compound	space group	functional	remark	result	experiment
rhombohedral NaTaO<sub>3</sub>	R-3	r²SCAN	-	volume 13 Å³ per atom	NaTaO3 (Pnma): volume = 12.54 Å³/atom (diffraction)
CrB-type YGe	-	isotropic Eliashberg theory in PBEsol	-	superconducting temperature by isotropic Eliashberg theory 0.0 K	-
hexagonal CaCuSi	P6<sub>3</sub>/mmc	r²SCAN	-	density 3.63 g/cm³; energy above competing phases 12 meV/atom; cohesive energy 3.97 eV/atom; states at Fermi level 0.62 per eV per atom	-
tetragonal MoGeSi	P4/nmm	r²SCAN	-	resistivity at 300 K of a square wire 8 nm wide in r2SCAN 35.7 μΩ cm	-
orthorhombic ordered Na<sub>0.25</sub>Li<sub>0.75</sub>I	Pca2<sub>1</sub>	r2SCAN+rVV10	without LO-TO splitting	top optical phonon 332 cm⁻¹	-
AuCu3-type LaBi<sub>3</sub>	-	linear response in PBEsol, with spin-orbit coupling	-	electron-phonon coupling λ, with spin-orbit coupling 1.14	-
Ca2Ni(CN2)N	Pmmm	r2SCAN+rVV10	-	density 3.33 g/cm³; cohesive energy 5.33 eV/atom; states at Fermi level 0.19 per eV per atom	-
hexagonal Mg<sub>2</sub>Ti<sub>3</sub>CoBi<sub>3</sub>	P6<sub>3</sub>/mcm	r2SCAN+rVV10	-	energy of formation -0.1 eV per atom	-